Calculations on Mg4SSeTe2 [P-42m] with PET-OMat-S (machine-learned potential) (remark: without LO-TO splitting) yield a highest phonon wavenumber at q = 0 (without LO–TO splitting) of 294 1/cm.
With SevenNet-0 (machine-learned potential), we obtain for NbHfSr2O6 [P4/mmm] (remark: without LO-TO splitting) a highest phonon wavenumber at q = 0 (without LO–TO splitting) of 679 1/cm.
Calculations on marcasite-type RuAs2 [Pnnm] (+2.4% biaxial strain in the (001) plane) with MACE-MPA-0 (machine-learned potential) (remark: without LO-TO splitting) yield a highest phonon wavenumber at q = 0 (without LO–TO splitting) of 231 1/cm.
Calculations on W2PtNi [Pmmm] with PET-OMat-S (machine-learned potential) (remark: without LO-TO splitting) yield a highest phonon wavenumber at q = 0 (without LO–TO splitting) of 211 1/cm.
With PET-OMat-S (machine-learned potential), we obtain for Hg2SeTe [R3m] (remark: without LO-TO splitting) a highest phonon wavenumber at q = 0 (without LO–TO splitting) of 147 1/cm.
With WC, we obtain for Cd2AsCl [R3m] (+2.4% biaxial strain in the (0001) plane) (remark: without LO-TO splitting) a highest phonon wavenumber at q = 0 (without LO–TO splitting) of 209 1/cm.
With GGA-PBE, we obtain for GeSi2 [I-4m2] (-1% uniaxial strain along [001]) (remark: without LO-TO splitting) a highest phonon wavenumber at q = 0 (without LO–TO splitting) of 471 1/cm.
In the lab, WS2 (P63/mmc) shows a highest zone-centre phonon of 438 cm⁻¹ (at 300 K, by infrared reflectance, on a pressed pellet). Calculations on 2H-WS2 [P63/mmc] (+3% biaxial strain in the (0001) plane, other dimensions held) with optB88-vdW (remark: without LO-TO splitting) yield a highest phonon wavenumber at q = 0 (without LO–TO splitting) of 407 1/cm.
With GGA-PBEsol, we obtain for a sheet of As2Te3 (arsenic telluride) (-0.8% biaxial strain in its plane) (remark: without LO-TO splitting) a highest phonon wavenumber at q = 0 (without LO–TO splitting) of 213 1/cm.
Experiment gives unstrained ZnWO4 (wolframite, P2/c) a highest zone-centre phonon of 906.9 cm⁻¹ (298 K, highest Raman-active mode, Ag; infrared modes not listed, Raman spectroscopy). With GGA-PBEsol, we obtain for sanmartinite (zinc tungstate) (-0.75% uniaxial strain along [100]) (remark: without LO-TO splitting) a highest phonon wavenumber at q = 0 (without LO–TO splitting) of 881 1/cm.
With GGA-PBE, we obtain for rock-salt scandium arsenide [Fm-3m] (-1% biaxial strain in the (001) plane) (remark: without LO-TO splitting) a highest phonon wavenumber at q = 0 (without LO–TO splitting) of 248 1/cm.
With PET-OMat-S (machine-learned potential), we obtain for Ti2SiV [P4/mmm] (remark: without LO-TO splitting) a highest phonon wavenumber at q = 0 (without LO–TO splitting) of 343 1/cm.
Calculations on InScN2 [P4/mmm] with r²SCAN (remark: without LO-TO splitting) yield a highest phonon wavenumber at q = 0 (without LO–TO splitting) of 527 1/cm.
With PET-OMat-S (machine-learned potential), we obtain for Mg4YbSrSb4 [P2/m] (remark: without LO-TO splitting) a highest phonon wavenumber at q = 0 (without LO–TO splitting) of 248 1/cm.
With GGA-PBE, we obtain for hcp Al [P63/mmc] (+1.5% shear strain between [1-100] and [11-20]) (remark: without LO-TO splitting) a highest phonon wavenumber at q = 0 (without LO–TO splitting) of 310 1/cm.
With MACE-MPA-0 (machine-learned potential), we obtain for Pt2SSe [P-6m2] (on the lattice of Ni2SSe) (remark: without LO-TO splitting) a highest phonon wavenumber at q = 0 (without LO–TO splitting) of 274 1/cm.
With GGA-PBE, we obtain for Pb2InNbO6 (lead indium niobate) [Amm2] (remark: without LO-TO splitting) a highest phonon wavenumber at q = 0 (without LO–TO splitting) of 724 1/cm.
Calculations on Ba2OBr2 [Ibam] (on the lattice of Ba2OI2) with MACE-MPA-0 (machine-learned potential) (remark: without LO-TO splitting) yield a highest phonon wavenumber at q = 0 (without LO–TO splitting) of 373 1/cm.
When unstrained NbC (Fm-3m) is measured, the zone-centre TO phonon is 17 THz (zone-centre optical mode, TO and LO not distinguished). With GGA-PBEsol, we obtain for rock-salt niobium carbide (-2.4% biaxial strain in the (001) plane) (remark: without LO-TO splitting) a highest phonon wavenumber at q = 0 (without LO–TO splitting) of 623 1/cm.
Calculations on Cd3PBi [Pmm2] with PET-OMAD-S (machine-learned potential) (remark: without LO-TO splitting) yield a highest phonon wavenumber at q = 0 (without LO–TO splitting) of 227 1/cm.
Calculations on VSnBa2O6 [P4/mmm] with PET-OMat-S (machine-learned potential) (remark: without LO-TO splitting) yield a highest phonon wavenumber at q = 0 (without LO–TO splitting) of 685 1/cm.
Calculations on AlBiO3 [P6_3/mmc] with PET-OMat-S (machine-learned potential) (remark: without LO-TO splitting) yield a highest phonon wavenumber at q = 0 (without LO–TO splitting) of 802 1/cm.
Calculations on InGaSbAs [P3m1] with GGA-PBE (remark: without LO-TO splitting) yield a highest phonon wavenumber at q = 0 (without LO–TO splitting) of 227 1/cm.
Calculations on fluorite-type lanthanum dihydride with GGA-PBEsol (remark: without LO-TO splitting) yield a highest phonon wavenumber at q = 0 (without LO–TO splitting) of 964 1/cm.